Calculated properties

Formula; Symmetry; Case; Theory; Remark; Result; expt.
AuRhO₂; No. 166; -; SevenNet-l3i5 (machine-learned potential); without LO-TO splitting; top zone-centre optical mode 679 cm⁻¹; -
rhombohedral potassium metaniobate; No. 160; -1.5% biaxial strain in the (11-20) plane; PBEsol; doubtful; directionally averaged hole effective mass (harmonic mean) 1.507 m0; -
CsNa₂TaSe₃S; No. 8; -; B3LYP; -; theoretical smallest direct gap 3.346 eV; -
FeZn₁₂; No. 204; -; PBEsol; -; V/N 14.1 A^3/atom; -
Mg5Ag6Pb; Immm; -; HSE06; -; theoretical band gap 0.00 eV; -
TaV2Ti2Si10; I4/mmm; -; MACE-MPA-0 (machine-learned potential); -; "GH 88.05 GPa; Young's modulus (Voigt–Reuss–Hill average) 225.2 GPa; elastic stiffness coefficient c11 205.4 GPa; elastic stiffness coefficient c12 157.6 GPa; elastic stiffness coefficient c13 102.2 GPa; elastic stiffness coefficient c33 425.5 GPa"; -
PdNi₂CoIn₂; No. 65; -; MS0; -; "density of states within about 0.2 eV of the Fermi energy 0.576 states/eV per atom; spin polarisation in the vicinity of the Fermi level -18.49 %; largest atomic spin magnetic moment 2.404 μB"; -
Ge₁₃C; No. 44; -; PET-OMAD-S (machine-learned potential); -; Debye temperature derived from elastic moduli 332.1 K; -
MnFeGe₂; No. 123; -; WC; -; magnetization M 0.14 μ_B/atom; -
ScAgV₂O₇; No. 5; -2.4% uniaxial strain along [100], other dimensions held; PET-OMat-S (machine-learned potential); -; "energy relative to the unstrained structure 3.598 meV atom⁻¹; applied uniaxial stress (σ > 0 for tension) -3.375 GPa"; -
PtNiCu₂Al₆; No. 156; +1% biaxial strain in the (0001) plane; HSE06; -; theoretical band gap 0.00 eV; -
NaScS₂; No. 166; +3% uniaxial strain along [11-20]; HSE06; -; theoretical band gap 2.67 eV; -
Ta₂Pd₄Cu₃; No. 12; -; PBEsol; -; V/N 14.0 A^3/atom; -
vacancy-ordered double perovskite Rb₂SeBr₆; No. 225; -; vdW-DF-C09; -; V/N 31.1 A^3/atom; -
ZrTiPd₂Si₂; No. 115; P-4m2 order with 100% unlike pairs; HSE06; -; theoretical band gap 1.05 eV; -
CoZn₆Pd; No. 123; at 10 GPa; PET-MAD-S 1.6 (machine-learned potential); -; V/N 12.2 A^3/atom; -
Sc2HfZr3Zn6; I4mm; +1% biaxial strain in the (001) plane; HSE06; -; density of states within about 0.4 eV of the Fermi energy 0.495 states/eV per atom; -
HfS3; Cmcm; +2% biaxial strain in the (010) plane; rev-vdW-DF2; -; theoretical smallest direct gap 0.977 eV; HfS3 (monoclinic ZrSe3-type, P21/m): smallest direct gap = 2.3 eV (nanostructure, UV-vis-NIR absorption)
KNaZn₃O₄; No. 8; -; MACE-MPA-0 (machine-learned potential); -; formation energy per atom -1.53 eV per atom; -
SrMgAg₂Au₃; No. 5; -; PBEsol; -; V/N 19.7 A^3/atom; -
Y2ScZn6Al6; Fmmm; +1.2% uniaxial strain along [001]; HSE06; -; theoretical band gap 0.00 eV; -
ZrNi₆Zn; No. 187; -; r2SCAN; -; theoretical band gap 0.00 eV; -
Cu₂HfP₂; No. 164; -; PBEsol; -; V/N 14.8 A^3/atom; -
Cr₃Ge; No. 223; -; mBEEF; -; formation energy per atom 0.08 eV per atom; -
SnSi₈C; No. 160; -1.6% uniaxial strain along [11-20]; r2SCAN; -; "density of states within about 0.2 eV of the Fermi energy 0.107 states/eV per atom; energy relative to the unstrained structure 1.772 meV atom⁻¹; applied uniaxial stress (σ > 0 for tension) -1.998 GPa"; -
MgScNO; Pbcm; -; HSE06; -; maximum distance from N to its first-shell neighbors 2.197 Å; -
HgScAu; No. 63; -; HSE06; -; "density of states within about 0.4 eV of the Fermi energy 0.433 states/eV per atom; ΔE (vs. P6̄2m phase) -23.66 meV atom⁻¹"; -
In₄NAs₃; No. 156; +1% uniaxial strain along [0001]; LDA; -; density of states within about 0.2 eV of the Fermi energy 0.112 states/eV per atom; -
Ti₂NbMo₃; No. 166; -; mBEEF; -; theoretical band gap 0.00 eV; -
PuIr3B2; P6/mmm; -; MACE-MPA-0 (machine-learned potential); -; "GH 138.0 GPa; Young's modulus (Voigt–Reuss–Hill average) 355.0 GPa; elastic stiffness coefficient c11 435.0 GPa; elastic stiffness coefficient c12 157.0 GPa; elastic stiffness coefficient c13 211.8 GPa; elastic stiffness coefficient c33 473.1 GPa"; -
CrCl6; P-31m; on the lattice of MoCl6; r²SCAN+D3(BJ); -; magnetization M 0.00 μ_B/atom; -
InGa₇Te₃Se₅; No. 156; +1.5% biaxial strain in the (0001) plane; HSE06+D3; -; "theoretical smallest direct gap 0.893 eV; energy relative to the unstrained structure 3.499 meV atom⁻¹; average in-plane stress (tensile positive) 1.379 GPa"; -